Task: estimate the HISS result for orthorhombic Sr2IrRhN2 (strontium iridium rhodium nitride) [Pmmm, No. 47].
Answer: lowest optical-branch frequency at the BZ center (negative for an imaginary mode) 70.86 1/cm

Task: estimate the DFT (r2SCAN) result for monoclinic AlGaB2Sb4 [Cm, No. 8].
Answer: lowest optical-branch frequency at the BZ center (negative for an imaginary mode) 53.34 1/cm

Q: What does DFT-LDA give for Sn2C [Fm-3m]?
A: The lowest optical-branch frequency at the BZ center (negative for an imaginary mode) is -156.8 1/cm.

Q: What does DFT (r2SCAN) give for trigonal Be3Zn3Se5Te [P3m1, No. 156]?
A: The lowest optical-branch frequency at the BZ center (negative for an imaginary mode) is 38.40 1/cm.

Task: estimate the SevenNet-l3i5 (machine-learned potential) result for tetragonal Gd2ScInO (gadolinium scandium indium oxide) [P4/mmm, No. 123] (remark: not the ground state).
Answer: lowest optical-branch frequency at the BZ center (negative for an imaginary mode) 33.20 1/cm

Task: estimate the DFT (r2SCAN) result for Ag2SnCl6 [R-3].
Answer: lowest optical-branch frequency at the BZ center (negative for an imaginary mode) 19.68 1/cm, ε∞ (isotropic average) 3.337 and polarization-averaged long-wavelength refractive index 1.827

Task: estimate the hybrid DFT (HSE06) result for tetragonal Sr2AlTaO6 (strontium aluminum tantalate) [I4/m, No. 87] (same cell size and shape as Sr2AlBiO6) (remark: doubtful).
Answer: lowest optical-branch frequency at the BZ center (negative for an imaginary mode) 48.01 1/cm

Q: What does DFT (PBEsol) give for β-cristobalite-type GeO2 [I-42d] (+3% biaxial strain in the (001) plane)?
A: The lowest optical-branch frequency at the BZ center (negative for an imaginary mode) is 144.7 1/cm, the direction-averaged lattice contribution to the thermal conductivity at 300 K is 9.441 W/(m·K) and the lattice thermal conductivity perpendicular to the c axis at 300 K is 11.05 W/(m·K).
When GeO2 (P42/mnm) is measured, the thermal conductivity is 52.9 W/(m K) (film, 1100 nm, along c, 300 K, time-domain thermoreflectance).

Q: What does hybrid DFT (HSE06) give for spinel nickel germanate?
A: The lowest optical-branch frequency at the BZ center (negative for an imaginary mode) is 167.1 1/cm.

Q: What does DFT (PBEsol) give for K2AcLaSe4 [P2/m] (on the lattice of K2AcLaS4)?
A: The lowest optical-branch frequency at the BZ center (negative for an imaginary mode) is 46.22 1/cm, the ε∞ (isotropic average) is 5.640 and the polarization-averaged long-wavelength refractive index is 2.375.

Q: What does vdW-DF3-opt2 give for hexagonal CsAgS (cesium silver sulfide) [P63/mmc, No. 194]?
A: The lowest optical-branch frequency at the BZ center (negative for an imaginary mode) is 49.08 1/cm.

Task: estimate the r²SCAN+rVV10 result for TlNbOBr4 [C2] (+5.4% shear strain between [010] and [100]).
Answer: lowest optical-branch frequency at the BZ center (negative for an imaginary mode) 30.09 1/cm